Simulation summary

LiScSn [P6_3/mmc]
functional: GGA-PBE
cell volume per atom: 20.3 Å3/atom

AuK2LaTe3 [P6_3/mmc]
functional: GGA-PBE
cell volume per atom: 36.8 Å3/atom

barium fluorotitanate [R-3m]
functional: r2SCAN+U
cell volume per atom: 14.3 Å3/atom

CoCrPt2 [P4/mmm]
functional: GGA-PBE
cell volume per atom: 13.8 Å3/atom
lab value: volume 13.66 Å³/atom (diffraction)

Fe3O3N [Ima2]
functional: r²SCAN
cell volume per atom: 10.4 Å3/atom

TlAg2BaTe4 [I4mm]
functional: r2SCAN+rVV10
cell volume per atom: 30.4 Å3/atom

lead selenohypodiphosphate [P2_1/c]
functional: r2SCAN+rVV10
cell volume per atom: 26.0 Å3/atom

CoF6LiPd [R3]
functional: r2SCAN+U
cell volume per atom: 12.1 Å3/atom

TaRuPt [I4mm]
functional: r²SCAN
cell volume per atom: 15.9 Å3/atom

CoPW [Pnma]
functional: GGA-PBE
cell volume per atom: 12.2 Å3/atom

MnNaP [Pnma]
functional: r²SCAN
cell volume per atom: 17.9 Å3/atom

B3GdW [P2_1/m]
functional: GGA-PBE
cell volume per atom: 11.7 Å3/atom

H4Mn3O9Si2 [P31m]
functional: r2SCAN+U+rVV10
cell volume per atom: 10.4 Å3/atom

dipotassium tetrabromopalladate [C2/m]
functional: r2SCAN+rVV10
cell volume per atom: 31.9 Å3/atom
lab value: K2PdBr4 (P4/mmm): volume 33.79 Å³/atom (diffraction)

Cl2Cr2O [Fddd]
functional: r2SCAN+U
cell volume per atom: 18.9 Å3/atom

Au2Hf [I4/mmm]
functional: r²SCAN
cell volume per atom: 18.4 Å3/atom

AsPd2 [Cmc2_1]
functional: r²SCAN
cell volume per atom: 15.6 Å3/atom
lab value: volume 14.98 Å³/atom (diffraction)

YOs2B2 [Fddd]
functional: r²SCAN
cell volume per atom: 14.6 Å3/atom

MnO2Rb [C2/c]
functional: r2SCAN+U
cell volume per atom: 21.6 Å3/atom

AlF6Y [R-3]
functional: r²SCAN
cell volume per atom: 14.6 Å3/atom

Cr2O11Ru2Sr4 [I4mm]
functional: r²SCAN
cell volume per atom: 12.5 Å3/atom

Cs2F9Mg2Tl3 [I4/mmm]
functional: r2SCAN+rVV10
cell volume per atom: 17.6 Å3/atom

B2Ni3Zr [P6/mmm]
functional: r²SCAN
cell volume per atom: 10.5 Å3/atom

C2EuO6Sr [P3m1]
functional: r²SCAN
cell volume per atom: 12.9 Å3/atom